Computed values

SrSnO2 in P4mm | rev-vdW-DF2 (remark: doubtful: the cell is unstable against strain in DFT) | elastic constant C11: 82.88 GPa | elastic constant C12: 105.6 GPa | elastic constant C13: 41.93 GPa | elastic constant C33: 31.95 GPa | elastic constant C44: 27.54 GPa
PtRuGeSi in P4mm | PET-OMat-S (machine-learned potential) | elastic constant C11: 169.2 GPa | elastic constant C12: 207.4 GPa | elastic constant C13: 146.0 GPa | elastic constant C33: 257.3 GPa | elastic constant C44: 80.72 GPa
LaGa2N3 in P-3m1 | PET-OMat-S (machine-learned potential) | elastic constant C11: 200.8 GPa | elastic constant C12: 106.8 GPa | elastic constant C13: 77.36 GPa | elastic constant C33: 306.2 GPa | elastic constant C44: 49.31 GPa
CaZrO3 in P4mm | PBE (remark: doubtful: the cell is unstable against strain in DFT) | elastic constant C11: 215.1 GPa | elastic constant C12: 53.87 GPa | elastic constant C13: 81.89 GPa | elastic constant C33: 79.31 GPa | elastic constant C44: -31.10 GPa
ZrHfO4 in I-4m2, on the lattice of ZrTiO4 | r²SCAN+rVV10 | elastic constant C11: 514.7 GPa | elastic constant C12: 176.0 GPa | elastic constant C13: 222.7 GPa | elastic constant C33: 266.8 GPa | elastic constant C44: -91.99 GPa
Pb3HgTe4 in R-3m | PET-OMat-S (machine-learned potential) | elastic constant C11: 28.96 GPa | elastic constant C12: 55.85 GPa | elastic constant C13: 31.13 GPa | elastic constant C33: 50.50 GPa | elastic constant C44: -22.24 GPa
ZrSiSe (zirconium silicon selenide) in P4/nmm, in the unit cell of ZrSiTe | PBE+D3(BJ) (remark: doubtful) | elastic constant C11: 170.8 GPa | elastic constant C12: 21.26 GPa | elastic constant C13: 24.29 GPa | elastic constant C33: -19.03 GPa | elastic constant C44: 50.24 GPa
rutile SnO2 in P42/mnm | PBE+D3 | elastic constant C11: 129.4 GPa | elastic constant C12: 195.7 GPa | elastic constant C13: 121.4 GPa | elastic constant C33: 355.3 GPa | elastic constant C44: 75.00 GPa; vs experiment: C11 = 261.7 GPa (cassiterite (rutile structure), 298 K), C12 = 177.2 GPa (cassiterite (rutile structure), 298 K), C13 = 156 GPa (single crystal, ultrasonic pulse superposition), C33 = 449.6 GPa (cassiterite (rutile structure), 298 K), C44 = 103.1 GPa (cassiterite (rutile structure), 298 K)
Ti4Cu5Ni in P4/mmm | MACE-MPA-0 (machine-learned potential) | elastic constant C11: 132.9 GPa | elastic constant C12: 137.9 GPa | elastic constant C13: 116.4 GPa | elastic constant C33: 131.6 GPa | elastic constant C44: 67.49 GPa
Ta3C2 in P6_3/mmc | PET-OMat-S (machine-learned potential) | elastic constant C11: 376.1 GPa | elastic constant C12: 116.9 GPa | elastic constant C13: 187.0 GPa | elastic constant C33: 413.3 GPa | elastic constant C44: -602.2 GPa
CsInHf2O6 in P4/mmm | MACE-MPA-0 (machine-learned potential) | elastic constant C11: 210.3 GPa | elastic constant C12: 122.2 GPa | elastic constant C13: 75.36 GPa | elastic constant C33: 319.7 GPa | elastic constant C44: -43.62 GPa
NiAu2InSn in P3m1 | PET-OMat-S (machine-learned potential) | elastic constant C11: 78.74 GPa | elastic constant C12: 93.31 GPa | elastic constant C13: 54.88 GPa | elastic constant C33: 95.13 GPa | elastic constant C44: 10.02 GPa
CdCuSn2O6 in R3 | MACE-MPA-0 (machine-learned potential) | elastic constant C11: 218.4 GPa | elastic constant C12: 139.9 GPa | elastic constant C13: 80.30 GPa | elastic constant C33: 153.4 GPa | elastic constant C44: -12.84 GPa
Hf5SiN8 in F-43m | PBE (remark: doubtful) | elastic constant C11: 362.3 GPa
ordered CuGe0.5Si0.5O3 in R3 | MACE-MPA-0 (machine-learned potential) | elastic constant C11: 312.0 GPa | elastic constant C12: 172.1 GPa | elastic constant C13: 109.1 GPa | elastic constant C33: 254.7 GPa | elastic constant C44: -18.22 GPa
AuIn in P4/mmm, Cmmm starting structure | r²SCAN+rVV10 | elastic constant C11: 105.4 GPa | elastic constant C12: 83.72 GPa | elastic constant C13: 78.67 GPa | elastic constant C33: 150.9 GPa | elastic constant C44: 15.41 GPa | energy relative to the P4/mmm structure: 1.84 meV/atom
ordered Ca0.5Sr0.5ZrO3 in P4/mmm | MACE-MPA-0 (machine-learned potential) | elastic constant C11: 319.0 GPa | elastic constant C12: 80.89 GPa | elastic constant C13: 77.75 GPa | elastic constant C33: 321.9 GPa | elastic constant C44: -5.98 GPa